Simulation summary

Compound & Space group & System & Functional & Result & observed \\
\hline
CsF2O2V & Pnma & - & PBE+U & maximum local spin moment 0.000 μ_B & - \\
C3Si5 & R3m & - & PBEsol & mean density of states in a window of roughly ±0.2 eV centred on EF 0.171 states/eV per atom & - \\
Ag2CoTa & Imm2 & at 3 GPa & PBEsol & mean density of states in a window of roughly ±0.2 eV centred on EF 0.556 states/eV per atom; average electron speed at the Fermi level 2.206 10⁵ m/s & - \\
cubic BaZrO3 & Pm-3m & - & optB88-vdW & average volume per atom 15.2 Å³/atom & volume 14.73 Å³/atom (diffraction) \\